PBE+U gives NiLiPO4 (Pnma) a Ni spin moment of 1.74 μB. In the lab, it shows an ordered moment of 2.2 μB (olivine, for Ni).

r2SCAN+D3 predicts that kotoite-type Ni3B2O6 (remark: D3 may have made this false) has a Ni spin moment of 1.66 μB.

vdW-DF-cx predicts that L21 AlZrNi2 has a Ni spin moment of 0.00 μB.

DFT-PBE predicts that C16 Zr2Ni (I4/mcm) has a Ni spin moment of 0.00 μB.

BLYP gives 1T-NiTe2 a Ni spin moment of 0.00 μB.

DFT-PBE predicts that L12 AlNi3 has a Ni spin moment of 0.28 μB. When it is measured, the ordered moment is 0.075 μB (cubic Cu3Au type (L1_2), for Ni, magnetisation).

DFT (LDA) gives Ni2P (P-62m) a Ni spin moment of 0.00 μB.

optB88-vdW gives Ni3S4 (Fd-3m) a Ni spin moment of 0.00 μB.

PBE0 predicts that NiSO4 (Cmcm) has a Ni spin moment of 1.74 μB. Measurements on it find an ordered moment of 2.1 μB (orthorhombic, for Ni, 4.2 K).

optB88-vdW predicts that Ni3P (I-4) has a Ni spin moment of 0.00 μB.

MS2 predicts that Ni2TiIn (Fm-3m) has a Ni spin moment of 0.04 μB and a Ti spin moment of 0.04 μB.

r2SCAN+U gives ilmenite-type TiNiO3 a Ni spin moment of 1.69 μB. Measurements on TiNiO3 (R-3) find an ordered moment of 2.2 μB (trigonal, for Ni, 4.2 K).

BEEF-vdW gives NiTa2O6 (P42/mnm) a Ni spin moment of 1.58 μB. As measured, it has an ordered moment of 1.93 μB (tri-rutile, for Ni, 2 K, neutron powder diffraction).

revTPSS gives pyrite-type NiSe2 a Ni spin moment of 0.00 μB.

r2SCAN0 gives NiPS3 (C2/m) a Ni spin moment of 1.65 μB. In the lab, it shows an ordered moment of 1.05 μB (monoclinic layered honeycomb, for Ni, quoted from earlier experiment).

RPBE gives Ni2SiO4 (Fd-3m) a Ni spin moment of 1.58 μB. In experiments on Ni2SiO4 (Pnma), the ordered moment is 2.08 μB (for Ni, the larger of two sites' moments, at 2 K, by neutron diffraction, on a powder).